According to GFN1-xTB (tight binding), 2H-WSe2 (P6_3/mmc, No. 194) (-2.4% (0001) biaxial strain) has an elastic strain energy of 14.35 meV/atom and a mean in-plane stress (negative in compression) of -5.294 GPa.

At the PBEsol level, Ag2AuSn (P3m1, No. 156) (+1% (0001) biaxial strain) shows a (0001) out-of-plane strain of -1.291 %.

Experiment gives unstrained MgSnN2 (alloy, Fm-3m) a band gap of 2.3 eV. According to HSE06, MgSnN2 (P3m1, No. 156) (at the lattice parameters of MgGeN2) has a calculated energy band gap of 1.40 eV.

According to r2SCAN, TaMo7 (C2/m, No. 12) (at a pressure of 4 GPa) has a density of states within about 0.2 eV of the Fermi energy of 0.505 states/eV per atom.

At the PET-MAD-S 1.6 (machine-learned potential) level, Pb5CdTe6 (C2/m, No. 12) shows a bulk modulus K of 39 GPa.

At the PBEsol level, ordered In0.75Al0.25N (Pm, No. 6) (-3% (001) biaxial strain) shows an effective mass of electrons of 0.08 m0.

At the PET-OMat-S (machine-learned potential) level, beta-Nb2N (P-31m) (-3.6% biaxial strain in the (0001) plane, other dimensions held) shows an elastic strain energy of 63.20 meV/atom and a mean in-plane stress (negative in compression) of -22.55 GPa.

According to SevenNet-l3i5 (machine-learned potential), Mn3Co3Sn2 (P4mm) (remark: not the ground state) has an elastic tensor component C44 of 103.7 GPa.